DFT results

With r2SCAN+U, we obtain for MnRhAsO6 (space group #163) a Drude plasma frequency of 1.31 eV, a square root of the mean-square Fermi velocity of 1.29 ×10⁵ m/s, a bulk resistivity × electron mean free path of 40.7 ×10⁻¹⁶ Ω m², a plasma frequency along the direction where it is lowest of 1.30 eV, a largest principal value of ω_p of 1.31 eV and a resistivity × MFP along the best axis of 40.1 ×10⁻¹⁶ Ω m².

With DFT-r2SCAN, we obtain for VPt5P (space group #123) a Drude plasma frequency of 3.36 eV, a square root of the mean-square Fermi velocity of 4.00 ×10⁵ m/s, a bulk resistivity × electron mean free path of 21.1 ×10⁻¹⁶ Ω m², a plasma frequency along the direction where it is lowest of 3.08 eV, a largest principal value of ω_p of 3.50 eV and a resistivity × MFP along the best axis of 18.7 ×10⁻¹⁶ Ω m².

With DFT-r2SCAN, we obtain for Ti6WRu5 (space group Immm) a Drude plasma frequency of 4.94 eV, a square root of the mean-square Fermi velocity of 5.41 ×10⁵ m/s, a bulk resistivity × electron mean free path of 11.9 ×10⁻¹⁶ Ω m², a plasma frequency along the direction where it is lowest of 4.79 eV, a largest principal value of ω_p of 5.16 eV and a resistivity × MFP along the best axis of 11.2 ×10⁻¹⁶ Ω m².

Calculations on SrMg4Au5 (space group #123) with DFT-r2SCAN yield a Drude plasma frequency of 6.72 eV, a square root of the mean-square Fermi velocity of 9.85 ×10⁵ m/s, a bulk resistivity × electron mean free path of 11.7 ×10⁻¹⁶ Ω m², a plasma frequency along the direction where it is lowest of 4.64 eV, a largest principal value of ω_p of 7.55 eV and a resistivity × MFP along the best axis of 9.57 ×10⁻¹⁶ Ω m².

With DFT-r2SCAN, we obtain for BaPtIn6 (space group #123) a Drude plasma frequency of 4.75 eV, a square root of the mean-square Fermi velocity of 8.88 ×10⁵ m/s, a bulk resistivity × electron mean free path of 19.9 ×10⁻¹⁶ Ω m², a plasma frequency along the direction where it is lowest of 3.32 eV, a largest principal value of ω_p of 5.33 eV and a resistivity × MFP along the best axis of 15.9 ×10⁻¹⁶ Ω m².

Calculations on HfRhPtAu (space group #119) with DFT-r2SCAN yield a Drude plasma frequency of 4.78 eV, a square root of the mean-square Fermi velocity of 6.20 ×10⁵ m/s, a bulk resistivity × electron mean free path of 14.2 ×10⁻¹⁶ Ω m², a plasma frequency along the direction where it is lowest of 4.33 eV, a largest principal value of ω_p of 5.58 eV and a resistivity × MFP along the best axis of 10.9 ×10⁻¹⁶ Ω m².

Calculations on Nb2Co3Ge (space group P63/mmc) with DFT-r2SCAN yield a Drude plasma frequency of 3.07 eV, a square root of the mean-square Fermi velocity of 2.87 ×10⁵ m/s, a bulk resistivity × electron mean free path of 15.8 ×10⁻¹⁶ Ω m², a plasma frequency along the direction where it is lowest of 2.44 eV, a largest principal value of ω_p of 4.05 eV and a resistivity × MFP along the best axis of 9.26 ×10⁻¹⁶ Ω m².

Calculations on Sn4BiSb5 (space group #139) with r2SCAN+rVV10 yield a Drude plasma frequency of 7.65 eV, a square root of the mean-square Fermi velocity of 12.8 ×10⁵ m/s, a bulk resistivity × electron mean free path of 11.6 ×10⁻¹⁶ Ω m², a plasma frequency along the direction where it is lowest of 7.42 eV, a largest principal value of ω_p of 8.09 eV and a resistivity × MFP along the best axis of 11.3 ×10⁻¹⁶ Ω m².

With DFT-r2SCAN, we obtain for SrPt5Ge2 (space group #71) a Drude plasma frequency of 3.77 eV, a square root of the mean-square Fermi velocity of 5.67 ×10⁵ m/s, a bulk resistivity × electron mean free path of 20.4 ×10⁻¹⁶ Ω m², a plasma frequency along the direction where it is lowest of 2.94 eV, a largest principal value of ω_p of 4.82 eV and a resistivity × MFP along the best axis of 12.7 ×10⁻¹⁶ Ω m².

Calculations on Pd8SiBi2 (space group C2/m) with DFT-r2SCAN yield a Drude plasma frequency of 4.27 eV, a square root of the mean-square Fermi velocity of 5.73 ×10⁵ m/s, a bulk resistivity × electron mean free path of 16.1 ×10⁻¹⁶ Ω m², a plasma frequency along the direction where it is lowest of 3.28 eV, a largest principal value of ω_p of 5.20 eV and a resistivity × MFP along the best axis of 11.3 ×10⁻¹⁶ Ω m².

With DFT-r2SCAN, we obtain for V4Pt5Au (space group #123) a Drude plasma frequency of 4.21 eV, a square root of the mean-square Fermi velocity of 3.99 ×10⁵ m/s, a bulk resistivity × electron mean free path of 12.0 ×10⁻¹⁶ Ω m², a plasma frequency along the direction where it is lowest of 2.83 eV, a largest principal value of ω_p of 4.76 eV and a resistivity × MFP along the best axis of 9.47 ×10⁻¹⁶ Ω m².

Calculations on Nb4NiB (space group #124) with DFT-r2SCAN yield a Drude plasma frequency of 2.59 eV, a square root of the mean-square Fermi velocity of 2.68 ×10⁵ m/s, a bulk resistivity × electron mean free path of 21.1 ×10⁻¹⁶ Ω m², a plasma frequency along the direction where it is lowest of 2.21 eV, a largest principal value of ω_p of 3.22 eV and a resistivity × MFP along the best axis of 14.3 ×10⁻¹⁶ Ω m².

Calculations on Ca2MgRh4Ga3 (space group #115) with DFT-r2SCAN yield a Drude plasma frequency of 3.28 eV, a square root of the mean-square Fermi velocity of 5.07 ×10⁵ m/s, a bulk resistivity × electron mean free path of 24.4 ×10⁻¹⁶ Ω m², a plasma frequency along the direction where it is lowest of 2.57 eV, a largest principal value of ω_p of 3.58 eV and a resistivity × MFP along the best axis of 20.4 ×10⁻¹⁶ Ω m².

With DFT-r2SCAN, we obtain for Mg3ZrZn4 (space group P4/mmm) a Drude plasma frequency of 5.24 eV, a square root of the mean-square Fermi velocity of 7.69 ×10⁵ m/s, a bulk resistivity × electron mean free path of 14.8 ×10⁻¹⁶ Ω m², a plasma frequency along the direction where it is lowest of 4.24 eV, a largest principal value of ω_p of 5.68 eV and a resistivity × MFP along the best axis of 12.7 ×10⁻¹⁶ Ω m².

With DFT-r2SCAN, we obtain for Mg2ZrNbN4 (space group #10) a Drude plasma frequency of 3.99 eV, a square root of the mean-square Fermi velocity of 5.48 ×10⁵ m/s, a bulk resistivity × electron mean free path of 17.4 ×10⁻¹⁶ Ω m², a plasma frequency along the direction where it is lowest of 2.96 eV, a largest principal value of ω_p of 4.80 eV and a resistivity × MFP along the best axis of 12.2 ×10⁻¹⁶ Ω m².

Calculations on Pd3Cu2Au3 (space group #47) with DFT-r2SCAN yield a Drude plasma frequency of 6.11 eV, a square root of the mean-square Fermi velocity of 7.79 ×10⁵ m/s, a bulk resistivity × electron mean free path of 11.0 ×10⁻¹⁶ Ω m², a plasma frequency along the direction where it is lowest of 5.87 eV, a largest principal value of ω_p of 6.40 eV and a resistivity × MFP along the best axis of 10.4 ×10⁻¹⁶ Ω m².

Calculations on Y2MnCu3Ga4 (space group #115) with DFT-r2SCAN yield a Drude plasma frequency of 4.39 eV, a square root of the mean-square Fermi velocity of 5.49 ×10⁵ m/s, a bulk resistivity × electron mean free path of 15.0 ×10⁻¹⁶ Ω m², a plasma frequency along the direction where it is lowest of 1.93 eV, a largest principal value of ω_p of 5.20 eV and a resistivity × MFP along the best axis of 10.9 ×10⁻¹⁶ Ω m².

With DFT-r2SCAN, we obtain for Mn2Co (space group Cmcm) a Drude plasma frequency of 2.29 eV, a square root of the mean-square Fermi velocity of 3.04 ×10⁵ m/s, a bulk resistivity × electron mean free path of 31.0 ×10⁻¹⁶ Ω m², a plasma frequency along the direction where it is lowest of 1.03 eV, a largest principal value of ω_p of 3.03 eV and a resistivity × MFP along the best axis of 18.6 ×10⁻¹⁶ Ω m².

Calculations on CaNb4O8 (space group Cm) with DFT-r2SCAN yield a Drude plasma frequency of 1.65 eV, a square root of the mean-square Fermi velocity of 2.38 ×10⁵ m/s, a bulk resistivity × electron mean free path of 47.9 ×10⁻¹⁶ Ω m², a plasma frequency along the direction where it is lowest of 1.13 eV, a largest principal value of ω_p of 1.91 eV and a resistivity × MFP along the best axis of 36.8 ×10⁻¹⁶ Ω m².

Calculations on BaAg2GaSe4 (space group I222) with r2SCAN+rVV10 yield a Drude plasma frequency of 2.03 eV, a square root of the mean-square Fermi velocity of 3.09 ×10⁵ m/s, a bulk resistivity × electron mean free path of 43.0 ×10⁻¹⁶ Ω m², a plasma frequency along the direction where it is lowest of 1.81 eV, a largest principal value of ω_p of 2.22 eV and a resistivity × MFP along the best axis of 35.3 ×10⁻¹⁶ Ω m².

Calculations on Rb3Tl2S4 (space group #15) with r2SCAN+rVV10 yield a Drude plasma frequency of 1.35 eV, a square root of the mean-square Fermi velocity of 2.45 ×10⁵ m/s, a bulk resistivity × electron mean free path of 70.7 ×10⁻¹⁶ Ω m², a plasma frequency along the direction where it is lowest of 0.30 eV, a largest principal value of ω_p of 2.21 eV and a resistivity × MFP along the best axis of 26.8 ×10⁻¹⁶ Ω m².

With r2SCAN+rVV10, we obtain for tantalum(IV) selenide (TaSe2) (space group #2) a Drude plasma frequency of 2.41 eV, a square root of the mean-square Fermi velocity of 4.23 ×10⁵ m/s, a bulk resistivity × electron mean free path of 37.8 ×10⁻¹⁶ Ω m², a plasma frequency along the direction where it is lowest of 1.25 eV, a largest principal value of ω_p of 3.72 eV and a resistivity × MFP along the best axis of 16.4 ×10⁻¹⁶ Ω m². In the lab, TaSe2 (P63/mmc) shows a plasma energy of 0.746 eV (single crystal, along c, polarised reflectivity).

Calculations on Au8SnSb2 (space group P-1) with DFT-r2SCAN yield a Drude plasma frequency of 5.11 eV, a square root of the mean-square Fermi velocity of 7.56 ×10⁵ m/s, a bulk resistivity × electron mean free path of 15.2 ×10⁻¹⁶ Ω m², a plasma frequency along the direction where it is lowest of 4.55 eV, a largest principal value of ω_p of 5.63 eV and a resistivity × MFP along the best axis of 12.7 ×10⁻¹⁶ Ω m².

Calculations on NbRu2Zn (space group #123) with DFT-r2SCAN yield a Drude plasma frequency of 4.87 eV, a square root of the mean-square Fermi velocity of 5.11 ×10⁵ m/s, a bulk resistivity × electron mean free path of 11.5 ×10⁻¹⁶ Ω m², a plasma frequency along the direction where it is lowest of 4.38 eV, a largest principal value of ω_p of 5.74 eV and a resistivity × MFP along the best axis of 9.26 ×10⁻¹⁶ Ω m².

With DFT-r2SCAN, we obtain for Rh2MnSi (space group P4/mmm) a Drude plasma frequency of 3.33 eV, a square root of the mean-square Fermi velocity of 5.48 ×10⁵ m/s, a bulk resistivity × electron mean free path of 25.9 ×10⁻¹⁶ Ω m², a plasma frequency along the direction where it is lowest of 3.24 eV, a largest principal value of ω_p of 3.49 eV and a resistivity × MFP along the best axis of 20.7 ×10⁻¹⁶ Ω m².

With DFT-r2SCAN, we obtain for CoRhSb2 (space group #51) a Drude plasma frequency of 3.39 eV, a square root of the mean-square Fermi velocity of 4.01 ×10⁵ m/s, a bulk resistivity × electron mean free path of 18.7 ×10⁻¹⁶ Ω m², a plasma frequency along the direction where it is lowest of 3.25 eV, a largest principal value of ω_p of 3.57 eV and a resistivity × MFP along the best axis of 18.1 ×10⁻¹⁶ Ω m².

With DFT-r2SCAN, we obtain for CaPdPtSi2 (space group #119) a Drude plasma frequency of 5.16 eV, a square root of the mean-square Fermi velocity of 6.00 ×10⁵ m/s, a bulk resistivity × electron mean free path of 11.8 ×10⁻¹⁶ Ω m², a plasma frequency along the direction where it is lowest of 5.14 eV, a largest principal value of ω_p of 5.20 eV and a resistivity × MFP along the best axis of 11.2 ×10⁻¹⁶ Ω m².

With DFT-r2SCAN, we obtain for ScMgZrPd (space group #99) a Drude plasma frequency of 3.62 eV, a square root of the mean-square Fermi velocity of 3.22 ×10⁵ m/s, a bulk resistivity × electron mean free path of 13.9 ×10⁻¹⁶ Ω m², a plasma frequency along the direction where it is lowest of 3.51 eV, a largest principal value of ω_p of 3.83 eV and a resistivity × MFP along the best axis of 12.4 ×10⁻¹⁶ Ω m².

Calculations on NbMn3Pd12 (space group #123) with DFT-r2SCAN yield a Drude plasma frequency of 3.59 eV, a square root of the mean-square Fermi velocity of 3.69 ×10⁵ m/s, a bulk resistivity × electron mean free path of 17.4 ×10⁻¹⁶ Ω m², a plasma frequency along the direction where it is lowest of 2.80 eV, a largest principal value of ω_p of 3.92 eV and a resistivity × MFP along the best axis of 14.6 ×10⁻¹⁶ Ω m².

With DFT-r2SCAN, we obtain for Mg3Pt2Zn (space group Pnma) a Drude plasma frequency of 4.95 eV, a square root of the mean-square Fermi velocity of 7.34 ×10⁵ m/s, a bulk resistivity × electron mean free path of 15.5 ×10⁻¹⁶ Ω m², a plasma frequency along the direction where it is lowest of 4.18 eV, a largest principal value of ω_p of 6.06 eV and a resistivity × MFP along the best axis of 10.9 ×10⁻¹⁶ Ω m².

With DFT-r2SCAN, we obtain for CoNi4Ru (space group #12) a Drude plasma frequency of 4.85 eV, a square root of the mean-square Fermi velocity of 3.93 ×10⁵ m/s, a bulk resistivity × electron mean free path of 9.84 ×10⁻¹⁶ Ω m², a plasma frequency along the direction where it is lowest of 4.11 eV, a largest principal value of ω_p of 5.37 eV and a resistivity × MFP along the best axis of 7.87 ×10⁻¹⁶ Ω m².

With r2SCAN+U+rVV10, we obtain for BaAgCu2Cl6 (space group #2) a Drude plasma frequency of 0.68 eV, a square root of the mean-square Fermi velocity of 1.01 ×10⁵ m/s, a bulk resistivity × electron mean free path of 133 ×10⁻¹⁶ Ω m², a plasma frequency along the direction where it is lowest of 0.30 eV, a largest principal value of ω_p of 1.07 eV and a resistivity × MFP along the best axis of 64.8 ×10⁻¹⁶ Ω m².